DFT results

r²SCAN gives As2BeSi (space group No. 115) a volume of 19 A^3/atom.

GGA-PBEsol predicts that Cs2Cu3Se3 (space group No. 8) has a volume of 29 A^3/atom.

r²SCAN+rVV10 predicts that LaRuH4 (space group Ama2) has a volume of 10 A^3/atom.

GGA-PBEsol predicts that Al3IrPt2Th3 (space group No. 189) has a volume of 21 A^3/atom.

r²SCAN+rVV10 predicts that BBrF6Sn2 (space group No. 1) has a volume of 18 A^3/atom.

GGA-PBEsol gives Ge2Li2Sr (space group No. 139) a volume of 21 A^3/atom.

r²SCAN predicts that LiO6Sr3Ta (space group No. 167) has a volume of 14 A^3/atom.

GGA-PBEsol predicts that BaCuFGe (space group No. 129) has a volume of 20 A^3/atom.

r²SCAN predicts that LiLaTi2O6 (space group C2/m) has a volume of 13 A^3/atom.

optB86b-vdW gives Al2Te5 (space group No. 12) a volume of 32 A^3/atom.

In experiments on BaO3Th (Pm-3m), the volume is 17.98 Å³/atom (diffraction). r²SCAN predicts that BaO3Th (space group No. 127) has a volume of 18 A^3/atom.

r²SCAN predicts that ZrBeSb (space group P63/mmc) has a volume of 18 A^3/atom.

r²SCAN+rVV10 predicts that Sr2Ge2Bi (space group Cmmm) has a volume of 29 A^3/atom.

In the lab, Cs2HgSe2 (Pbam) shows a volume of 39.83 Å³/atom (100 K, diffraction). r²SCAN+rVV10 gives Cs2HgSe2 (space group Pbam) a volume of 40 A^3/atom.

r²SCAN predicts that Li2RuSi (space group No. 129) has a volume of 13 A^3/atom.

HSE06 predicts that AgCl5K2Pd (space group No. 123) has a volume of 29 A^3/atom.

GGA-PBE gives Sn3IrPO4 (space group R3) a volume of 16 A^3/atom.

GGA-PBEsol gives Ga2MgN4Zr (space group No. 160) a volume of 12 A^3/atom.

Experiment gives V2Zr (Fd-3m) a volume of 17.09 Å³/atom (diffraction). r²SCAN predicts that MgCu2-type V2Zr has a volume of 17 A^3/atom.

r²SCAN predicts that Hg3La (space group No. 194) has a volume of 26 A^3/atom.

r²SCAN+rVV10 predicts that Cl2Hf3N2 (space group No. 160) has a volume of 15 A^3/atom.

r²SCAN+rVV10 gives CaO2Tl2 (space group No. 166) a volume of 19 A^3/atom.

r²SCAN gives InLa2Th (space group No. 123) a volume of 32 A^3/atom.

r²SCAN+D4 predicts that C2Cl2N2S2Zr (space group No. 2) has a volume of 22 A^3/atom.